Computed values

MAX-phase Ti2GaC by r2SCAN → formation energy -0.9 eV/atom
V5Si3N [No. 193] by r2SCAN → formation energy -0.8 eV/atom
montroydite (HgO) [Pnma] by r2SCAN → formation energy -0.4 eV/atom [experiment: formation enthalpy -21.4 kcal/mol (298 K)]
barium lutetium bismuth oxide Ba2LuBiO6 [No. 148] by r2SCAN → formation energy -2.7 eV/atom
alpha-manganese(II) selenide by r2SCAN → formation energy -0.9 eV/atom [experiment: formation enthalpy -160 kJ/mol (powder, vapour decomposition)]
vanadium gallium carbide V4GaC3 [No. 194] by r2SCAN → formation energy -0.6 eV/atom
thallium gold sulfide TlAuS2 [No. 127] by r2SCAN → formation energy -0.3 eV/atom
Fe5Sn7 [I4mm] by r2SCAN → formation energy 0.2 eV/atom
NbGaGe [Fdd2] by r2SCAN → formation energy -0.3 eV/atom
SnI2Cl2 [No. 15] by r2SCAN+rVV10 → formation energy -0.8 eV/atom
Tb-Fe-Al compound TbFeAl4 [No. 63], treated as non-magnetic by r2SCAN → formation energy -0.3 eV/atom
C5H11PN2F4 [No. 2] by r2SCAN+rVV10 → formation energy -0.7 eV/atom